{"formula": "demicheleite-(Cl) (BiSCl)", "sg": "Pnma", "case": "-0.5% biaxial strain in the (001) plane", "xc": "LDA", "atomic volume [Å³/atom]": 24.3, "measured": "unstrained BiSCl (Pnma): volume = 25.79 Å³/atom (diffraction)"}
{"formula": "Ta8Nb2C5", "sg": "C2/m", "case": "+4.5% uniaxial strain along [100]", "xc": "PBEsol", "N(E) within ~0.4 eV of EF [states/eV per atom]": 0.364, "strain energy [meV atom⁻¹]": 30.27, "uniaxial stress σ (positive in tension) [GPa]": 12.52}
{"formula": "tetragonal SnGeP2", "sg": "I-42d", "xc": "PBEsol", "enthalpy of formation [eV atom⁻¹]": 0.13}
{"formula": "WMoO6", "sg": "P21/m", "case": "at 4 GPa", "xc": "SevenNet-0 (machine-learned potential)", "atomic volume [Å³/atom]": 14.2}
{"formula": "cubic platinum monogermanide", "sg": "F-43m", "xc": "PBE", "crystal density [g cm⁻³]": 10.02, "average nearest-neighbour interatomic distance [Å]": 2.434, "unit-cell edge length a [Å]": 5.621, "average nearest-neighbor distance at the 4-coordinate Pt site [Å]": 2.434}
{"formula": "cubic intermetallic NbZn2", "sg": "Fd-3m", "xc": "PBE", "remark": "doubtful", "N(E) within ~0.2 eV of EF [states/eV per atom]": 0.387}
{"formula": "cubic BaZrO3", "sg": "Pm-3m", "case": "on the lattice of SrZrO3", "xc": "PBE", "remark": "doubtful", "orientationally averaged effective hole mass (harmonic average) [m_0]": 1.192}
{"formula": "PbSnCl4", "case": "sheet, on the lattice of PbSnBr4", "xc": "PBEsol", "conduction band minimum below the vacuum level [eV]": 4.49}